Calculations on GeSiN2O in P2_1, no. 4 with DFT-LDA yield a calculated electronic band gap of 3.79 eV. Calculations on CdZn5O6 in P3m1 with mBJ yield a calculated largest gap near EF of 1.683 eV and a calculated HOMO-LUMO gap of 1.683 eV. Experimentally, Si3N4 (Fd-3m) has a band gap of 4.85 eV (powder, soft X-ray emission and absorption). Calculations on γ-silicon nitride with DFT (PBE) yield a calculated electronic band gap of 3.37 eV. Calculations on the (11-20) facet of lutetium fluoride in P-3m1, no. 164 (slab thickness = 5.8 Å) with DFT (PBE) yield an E_vac − E_CBM of 1.81 eV. Calculations on In2Ga2AlSbAs4 in Cm, no. 8 with TPSS (remark: doubtful: it includes the strain energy of another functional's geometry) yield a mixing energy relative to In2Ga2AlSb5 and In2Ga2AlAs5 in the Cm structure of 10.14 meV/atom. With DFT (PBE), we obtain for the neutral N self-interstitial (N_i) in ε-nickel nitride (24-site supercell) a displacement d_max of the most displaced host atom of 0.268 Å. Calculations on the (010) facet of Ba2AlSb in Amm2, no. 38 (slab thickness = 5.2 Å) with DFT (PBE) yield an E_vac − E_VBM of 2.38 eV. With PW91, we obtain for the (100) facet of hafnium titanate in I-4m2, no. 119 (slab thickness = 7.8 Å) an E_vac − E_CBM of 3.88 eV. When Sb2Te3 (R-3m) is measured, a = 4.252 Å (trigonal) and the density is 6.5 g/cm³ (300 K). With PBE+D3(BJ), we obtain for antimony(III) telluride in R-3m, no. 166 an a of 4.274 Å, a c of 29.82 Å, a crystal density of 6.615 g/cc, a mean nearest-neighbour (NN) spacing of 3.035 Å and a mean interlayer spacing ⟨d⟩ of 9.940 Å. With optB88-vdW, we obtain for the (001) surface of TaAs2 in C2/m (6.7 Å film) a workfunction of 5.17 eV. With DFT (r2SCAN), we obtain for GaAlP2 in R3m (remark: doubtful: it includes the strain energy of another functional's geometry) a ΔHf of -0.63 eV per atom. Calculations on the (101) facet of MnFe in P4/mmm, no. 123 (slab thickness = 11.9 Å) with DFT-LDA (remark: doubtful: it includes the strain energy of another functional's geometry) yield a surface energy σ of 3.11 J m⁻². Calculations on a neutral missing Al atom (v_Al) in B3 aluminum antimonide (32-site supercell) with DFT-LDA (remark: doubtful: the moment doesn't fit the electron count, so bands are partly filled on this k-mesh) yield a total spin moment ms of the cell of 1.8 μ_B and a largest local magnetic moment (spin contribution) of 0.265 μ_B. With DFT-LDA, we obtain for a neutral missing K atom (v_K) (site 1 of 2) in K2O6BrCl in R3m, no. 160 (pure-element reservoirs, 70-atom supercell) (remark: doubtful: it includes the strain energy of another functional's geometry) a formation enthalpy of 5.45 eV. Calculations on lithium thiogermanate in Cmcm, no. 63 with DFT (PBE) yield a ΔHf of -1.05 eV per atom. With DFT (PBEsol), we obtain for the (010) surface of Hf3TiN2 in Amm2 (15.0 Å film) a surface energy σ of 2.57 J m⁻².